Calculated properties

| compound | symmetry | system | theory | calculated bandgap [eV] | observed |
|---|---|---|---|---|---|
| In2AlN3 | I-4m2 | - | PBE0@PBE | 2.1 | - |
| CsCl-type FeTi | - | +1.2% biaxial strain in the (001) plane | GGA-PBEsol | 0.0 | unstrained FeTi (CsCl type, Pm-3m): band gap 0 eV (a metal, no gap) |
| trigonal MgPbLi₂AsPO₈ | P3, no. 143 | - | revPBE+D3(BJ) | 4.5 | - |
| monoclinic AlGaPSb | Pm, no. 6 | - | revTPSS | 0.3 | - |
| orthorhombic titanium orthosilicate | Cmmm, no. 65 | +1% biaxial strain in the (001) plane | GW (G₀W₀@PBEsol) | 2.9 | - |
| trigonal Mg₆S₅Se | P3m1, no. 156 | - | PBE0@PBE | 4.5 | - |
| cubic germanium selenide | - | - | MS2 | 0.0 | GeSe (orthorhombic distorted rocksalt, Pnma): band gap 1.1 eV |
| MoWS₄ | - | ultrathin sheet, on the lattice of WMoSe4 | HSE06@PBE | 1.3 | - |
| tetragonal hafnium oxide | P4₂/nmc, no. 137 | - | GW (G₀W₀@LDA) | 6.5 | HfO2 (phase not stated): band gap 5.8 eV (approximate) |
| spinel In₂MnO₄ | - | +1.5% biaxial strain in the (001) plane, other dimensions held | HSE | 2.1 | - |
| tetragonal TiZrSr₂O₆ | P4/mmm, no. 123 | - | HSE | 3.2 | - |
| cubic TiZrBa₂O₆ | Fm-3m, no. 225 | - | GGA-PBE | 2.4 | TiZrBa2O6 (alloy, Pm-3m): band gap 3.3 eV (diffuse reflectance) |
| Li2BiNbO6 | R-3 | +1% biaxial strain in the (0001) plane | GW (G₀W₀@PBE) | 2.2 | - |
| tetragonal gallium antimonide | I-4m2, no. 119 | at 0.5 GPa | WC | 0.0 | GaSb (cubic, F-43m) at ambient pressure: band gap 0.72 eV (300 K) |
| boron nitride | - | ultrathin sheet | rev-vdW-DF2 | 4.3 | - |
| orthorhombic magnesium silicon nitride | Pna2₁, no. 33 | +1% biaxial strain in the (010) plane | HSE06@PBE | 5.4 | unstrained MgSiN2 (Pna21): band gap 5.6 eV (X-ray emission and absorption) |
| tetragonal Fe₂KAs₂ | I4/mmm, no. 139 | -1% uniaxial strain along [100] | GGA-PBEsol | 0.0 | unstrained Fe2KAs2 (I4/mmm): band gap 0 eV (a metal, no gap) |
| NiAl7 | Cmmm | -3% uniaxial strain along [100] | GGA-PBE | 0.0 | - |
| orthorhombic niobium pentoxide | Pmmn, no. 59 | +1.5% biaxial strain in the (010) plane | HSE06@PBE | 4.3 | unstrained Nb2O5 (amorphous): band gap 3.4 eV |
| 6H-cadmium iodide | P-3m1, no. 164 | +1.5% biaxial strain in the (0001) plane | HSE06@PBE | 3.0 | unstrained CdI2 (phase not stated): band gap 3.5 eV |
| trigonal ZnMgO₂ | P3m1, no. 156 | - | rVV10 | 1.3 | Mg0.5Zn0.5O (alloy): band gap 4.5 eV (film) |
| Al4As3P | P-43m | - | r²SCAN | 1.7 | - |
| tetragonal AlGaIn₂P₄ | I-4, no. 82 | - | GGA-PBEsol | 1.4 | Al0.25Ga0.25In0.5P (alloy, F-43m): band gap 2.25 eV (disordered alloy, at direct-indirect crossover composition) |
| BaAl2HfO6 | Imm2 | - | HSE06@PBE | 5.7 | - |